Computed values

In the lab, unstrained AlAs (zinc blende, F-43m) shows a highest zone-centre phonon of 363 cm⁻¹ (Raman). PBEsol predicts that WZ aluminum arsenide (uniaxial strain ε = -1.2% along [0001]) (remark: without LO-TO splitting) has a maximum zone-center phonon frequency (no LO-TO splitting) of 362 cm-1.
HSE06 gives MgHg2ZnSe4 in R3m (on the lattice of MgHg2ZnS4) (remark: without LO-TO splitting) a maximum zone-center phonon frequency (no LO-TO splitting) of 355 cm-1.
PET-OMat-S (machine-learned potential) gives Ba3Sr3P3ICl2 in #8 ((001) in-plane biaxial strain of -3.6%) (remark: without LO-TO splitting) a maximum zone-center phonon frequency (no LO-TO splitting) of 255 cm-1.
PET-MAD-S 1.6 (machine-learned potential) predicts that Mg2Pb2SnS5 in R3m (at 1 GPa) (remark: without LO-TO splitting) has a maximum zone-center phonon frequency (no LO-TO splitting) of 330 cm-1.
r2SCAN gives CoNi3 in R-3m (+2.4% biaxial strain in the (0001) plane) (remark: without LO-TO splitting) a maximum zone-center phonon frequency (no LO-TO splitting) of 298 cm-1.
r2SCAN predicts that MgTiCu4 in F-43m (on the lattice of MgHfCu4) (remark: without LO-TO splitting) has a maximum zone-center phonon frequency (no LO-TO splitting) of 311 cm-1.
MACE-MPA-0 (machine-learned potential) predicts that B3N2P in #44 ((100) in-plane biaxial strain of +3.6%) (remark: doubtful: it relaxed to a cell whose proportions differ from the given one's by over 8%; without LO-TO splitting) has a maximum zone-center phonon frequency (no LO-TO splitting) of 710 cm-1.
PET-OMat-S (machine-learned potential) predicts that PdWP2 in #194 (remark: without LO-TO splitting) has a maximum zone-center phonon frequency (no LO-TO splitting) of 358 cm-1.
PBEsol gives CsAu2RhCl6 in #148 (remark: without LO-TO splitting) a maximum zone-center phonon frequency (no LO-TO splitting) of 329 cm-1.
PBEsol gives Mg2HgZn2Se5 in R3m (+3% uniaxial strain along [11-20]) (remark: without LO-TO splitting) a maximum zone-center phonon frequency (no LO-TO splitting) of 315 cm-1.
Measurements on BeSe (F-43m) find a highest zone-centre phonon of 501 cm⁻¹ (film, Raman scattering). rev-vdW-DF2 gives wurtzite beryllium selenide (remark: without LO-TO splitting) a maximum zone-center phonon frequency (no LO-TO splitting) of 554 cm-1.
LDA predicts that ordered Mg0.5Zn0.5Te in #122 (remark: without LO-TO splitting) has a maximum zone-center phonon frequency (no LO-TO splitting) of 274 cm-1.
PBEsol gives vanadium phosphide in #109 (remark: without LO-TO splitting) a maximum zone-center phonon frequency (no LO-TO splitting) of 410 cm-1.
Experimentally, unstrained BP (zinc blende, F-43m) has a highest zone-centre phonon of 794 cm⁻¹ (300 K, Raman scattering). r2SCAN gives zinc-blende BP in F-43m (+4.5% shear strain between [001] and [110]) (remark: without LO-TO splitting) a maximum zone-center phonon frequency (no LO-TO splitting) of 847 cm-1.
PET-OMat-S (machine-learned potential) predicts that Nb2RuCu in #225 (remark: without LO-TO splitting) has a maximum zone-center phonon frequency (no LO-TO splitting) of 173 cm-1.
r2SCAN gives nickel trifluoride in #167 (lattice parameters set to PdF3 values) (remark: without LO-TO splitting) a maximum zone-center phonon frequency (no LO-TO splitting) of 454 cm-1.
PBEsol gives BSiAsN4 in #146 (remark: without LO-TO splitting) a maximum zone-center phonon frequency (no LO-TO splitting) of 1264 cm-1.
PET-OMat-S (machine-learned potential) gives vacancy-ordered double perovskite cesium hafnium chloride (remark: without LO-TO splitting) a maximum zone-center phonon frequency (no LO-TO splitting) of 315 cm-1.
PBEsol predicts that tetragonal copper nitroprusside (FeCuC5N6O) (remark: without LO-TO splitting) has a maximum zone-center phonon frequency (no LO-TO splitting) of 2231 cm-1.
MEAM (force field) predicts that dhcp Pd in P63/mmc (+0.8% uniaxial strain along [11-20]) (remark: without LO-TO splitting) has a maximum zone-center phonon frequency (no LO-TO splitting) of 195 cm-1.
PET-OMat-S (machine-learned potential) predicts that Ag4Cu in I4/mmm (remark: without LO-TO splitting) has a maximum zone-center phonon frequency (no LO-TO splitting) of 181 cm-1.
PBEsol predicts that ordered GeS0.5Se0.25Te0.25 in #8 (P = 1 GPa) (remark: without LO-TO splitting) has a maximum zone-center phonon frequency (no LO-TO splitting) of 258 cm-1.
r2SCAN gives Ti2W in #139 ((001) in-plane biaxial strain of +1.5%) (remark: without LO-TO splitting) a maximum zone-center phonon frequency (no LO-TO splitting) of 282 cm-1.
HSE06 predicts that Ca4Pd in #221 (remark: without LO-TO splitting) has a maximum zone-center phonon frequency (no LO-TO splitting) of 197 cm-1.
r2SCAN predicts that CsK2AsO4 in I-42m (at 10 GPa) (remark: without LO-TO splitting) has a maximum zone-center phonon frequency (no LO-TO splitting) of 842 cm-1.
PBEsol predicts that rubidium niobate in #160 (remark: without LO-TO splitting) has a maximum zone-center phonon frequency (no LO-TO splitting) of 575 cm-1.
MACE-MPA-0+D3(BJ) (machine-learned potential) gives YAuOS in Cmme (remark: without LO-TO splitting) a maximum zone-center phonon frequency (no LO-TO splitting) of 470 cm-1.
r2SCAN predicts that LuSb2O4Cl in #123 ((100) in-plane biaxial strain of +0.8%) (remark: without LO-TO splitting) has a maximum zone-center phonon frequency (no LO-TO splitting) of 572 cm-1.
PET-OMAD-S (machine-learned potential) gives BiGaF6 in #148 ((11-20) in-plane biaxial strain of +0.5%) (remark: without LO-TO splitting) a maximum zone-center phonon frequency (no LO-TO splitting) of 575 cm-1.
PBEsol gives Mg2ZrN2 in #164 (uniaxial strain ε = -1% along [0001]) (remark: without LO-TO splitting) a maximum zone-center phonon frequency (no LO-TO splitting) of 483 cm-1.
PET-OMat-S (machine-learned potential) gives GaAl4N2As3 in #119 (lattice parameters set to GaAl4N2P3 values) (remark: without LO-TO splitting) a maximum zone-center phonon frequency (no LO-TO splitting) of 556 cm-1.
HSE06 predicts that Ba3Sc2Cu2O5Se2 in #139 (remark: without LO-TO splitting) has a maximum zone-center phonon frequency (no LO-TO splitting) of 724 cm-1.